DFT-LDA run on Si2N2O (Cmc2_1, No. 36), uniaxial strain ∥ [100]: +2% finished: a-axis length = 9.065 Å, cell parameter along the b axis = 5.459 Å, unit-cell edge length c = 4.831 Å, density ρ = 2.783 g/cm3, average nearest-neighbour interatomic distance = 1.669 Å, distance from silicon to the closest atom in its first coordination shell = 1.635 Å [lab value: Si2N2O (Cmc21): a = 8.871, b = 5.491, c = 4.85 Å (diffraction, on the paper's own axes); unstrained Si2N2O (sinoite, Cmc21): density 2.84 g/cm³ (calculated density)]
GGA-PBEsol run on rock salt NiO (remark: not the ground state) finished: a-axis length = 4.113 Å, density ρ = 7.129 g/cm3, average nearest-neighbour interatomic distance = 2.057 Å [lab value: a = 4.2 Å (cubic), density 6.67 g/cm³ (cubic, 298 K)]
GGA-PBEsol run on fluorite-type CoSi2 finished: a-axis length = 5.313 Å, density ρ = 5.098 g/cm3, average nearest-neighbour interatomic distance = 2.301 Å, distance from silicon to the closest atom in its first coordination shell = 2.301 Å, maximum distance from Si to its first-shell neighbors = 2.301 Å [lab value: a = 5.376 Å (fluorite type), density 4.94 g/cm³ (cubic, theoretical density)]
GGA-PBEsol run on Ti2SnPb3O9 (P4mm, No. 99) finished: a-axis length = 3.943 Å, unit-cell edge length c = 12.43 Å, density ρ = 8.421 g/cm3, average nearest-neighbour interatomic distance = 2.049 Å, distance from oxygen to the closest atom in its first coordination shell = 1.791 Å, maximum distance from O to its first-shell neighbors = 2.219 Å